We ran DFT (LDA) on 3R-MoSSe (space group R3m) and found that its mean electron effective mass is 0.54 m_e.

When InGaSeS (space group Pm) (m/n superlattice, m = 1, n = 1) is calculated with DFT-PBEsol, the density is 5.494 g/cm³, the mean distance to the nearest neighbour is 2.484 Å, the lattice constant a is 4.406 Å, the lattice constant b is 3.887 Å, the lattice constant c is 10.43 Å and the β of the conventional cell is 91.01 °.

We ran DFT (LDA) on HfZrS2Te2 (space group Pm) and found that its formation energy is -1.38 eV/atom.

We ran DFT (r2SCAN) on a freestanding sheet of InS (indium(II) sulfide) (bilayer, one layer rotated by 180°, S at the hollow site) and found that its ionization energy is 6.34 eV.

We ran PET-MAD-S 1.6 (machine-learned potential) on Cd3ZnS2TeSe (space group Pm) (m/n superlattice, m = 1, n = 1) and found that its volume is 26.9 Å³/atom.

We ran DFT-PBE on Cd2MnNiO4 (space group P3m1) (m/n superlattice, m = 2, n = 2) (remark: not the ground state) and found that its density of states within about 0.4 eV of the Fermi level is 0.369 states/eV per atom, its spin polarisation near the Fermi level is -37.12 % and its largest spin moment on one atom is 4.155 μB.

We ran PBE+D3(BJ) on a freestanding sheet of PtS2 (platinum disulphide) (parallel bilayer, S-on-S stacking) and found that its lattice constant a is 3.537 Å, its mean distance to the nearest neighbour is 2.389 Å, its height between the outermost atoms is 8.455 Å and its spacing of the two layers' centres is 5.974 Å.

We ran MACE-MPA-0 (machine-learned potential) on InAlAs2 (space group Pmc21) and found that its volume is 26.4 Å³/atom.

When CdO (space group Fm-3m) is calculated with DFT-PBE (remark: doubtful: the average over energy may be far from the value at the Fermi level itself, and can even change the other way), the density of states within about 0.4 eV of the Fermi level is 0.043 states/eV per atom.

When LaTeF (space group P63mc) is calculated with PET-MAD-S 1.6 (machine-learned potential), the shear modulus (Hill average) is 20.15 GPa, the Young's modulus (Hill average) is 53.41 GPa, the elastic constant C11 is 94.25 GPa, the elastic constant C12 is 38.11 GPa, the elastic constant C13 is 23.20 GPa and the elastic constant C33 is 101.0 GPa.

When a freestanding sheet of MoTe2 (molybdenum(IV) telluride) (parallel bilayer, Te-on-Te stacking) is calculated with rev-vdW-DF2, the theoretical band gap is 1.09 eV.

When Sn3Ge (space group P-4m2) is calculated with GFN1-xTB (tight binding), the volume is 31.1 Å³/atom.

When a freestanding sheet of GeSb2Se4 is calculated with DFT-PBE (remark: doubtful: the gap is so narrow that the bands may be crossed or inverted), the theoretical smallest direct gap is 0.397 eV.

When In2Ga2Sb3As (space group Pm) (m/n superlattice, m = 2, n = 2) is calculated with DFT (LDA), the theoretical band gap is 0.00 eV.

When HfGeSi2O8 (space group Pmm2) (m/n superlattice, m = 2, n = 2) is calculated with MACE-MPA-0 (machine-learned potential), the volume is 9.6 Å³/atom.

We ran DFT-PBE on HfZrW2C2 (space group P3m1) (m/n superlattice, m = 2, n = 2) (remark: doubtful: it includes the strain energy of another functional's geometry) and found that its formation energy is -0.41 eV/atom.

We ran PBE+D3(BJ) on TaSeS (space group R3m) (m/n superlattice, m = 2, n = 2) and found that its volume is 19.8 Å³/atom.

When a freestanding sheet of TaS2 (tantalum disulphide) is calculated with MS2, the work function is 6.04 eV.

When a freestanding sheet of Al2SeS (bilayer, 0° twist, Se atop S) is calculated with PET-OMAD-S+D3(BJ) (machine-learned potential), the binding energy of the two layers is 0.303 J/m².

We ran rev-vdW-DF2 on Pb4SSe3 (space group Pmm2) and found that its volume is 28.7 Å³/atom.

We ran PET-OMAD-S+D3(BJ) (machine-learned potential) on a freestanding sheet of InTe (indium(II) telluride) (two monolayers stacked with a 180° twist, tellurium above indium) and found that its binding energy of the two layers is 0.480 J/m².

We ran DFT-PBEsol on Sc2PBi (space group R-3m) and found that its formation energy is -1.12 eV/atom.

When ThAg2 (space group P6/mmm) is calculated with r2SCAN+D3(BJ), the formation energy is -0.15 eV/atom.

When BaSrPt2AsP (space group P3m1) (m/n superlattice, m = 1, n = 1) is calculated with PET-OMat-S (machine-learned potential), the formation energy is -1.01 eV/atom.

When TaC (tantalum(IV) carbide) (space group P63mc) is calculated with DFT-PBEsol, the formation energy is -0.03 eV/atom. In experiments on TaC (Fm-3m), the formation enthalpy is -144.1 kJ/mol (compiled thermochemical value).

When MnP-type platinum monogermanide is calculated with DFT (LDA), the density of states within about 0.4 eV of the Fermi level is 0.294 states/eV per atom.

When ZrTiSiGe (space group Pm) (m/n superlattice, m = 1, n = 1) is calculated with DFT-PBE, the volume is 17.0 Å³/atom.

We ran SevenNet-l3i5 (machine-learned potential) on BaPBr (space group Cc) (remark: doubtful: it relaxed to a cell whose proportions differ from the given one's by over 8%) and found that its elastic Debye temperature is 168.2 K.

When YAuZn (space group I4mm) is calculated with PW91, the formation energy is -0.57 eV/atom.

When TiCoSi (space group Pnma) is calculated with PET-OMat-S (machine-learned potential), the formation energy is -0.82 eV/atom.

When La2AlGaO6 (space group P4/mmm) (m/n superlattice, m = 2, n = 2) is calculated with MACE-MPA-0 (machine-learned potential), the volume is 11.5 Å³/atom.

We ran MACE-MPA-0 (machine-learned potential) on Al2B2N2AsP (space group P3m1) (m/n superlattice, m = 1, n = 1) and found that its formation energy is -0.64 eV/atom.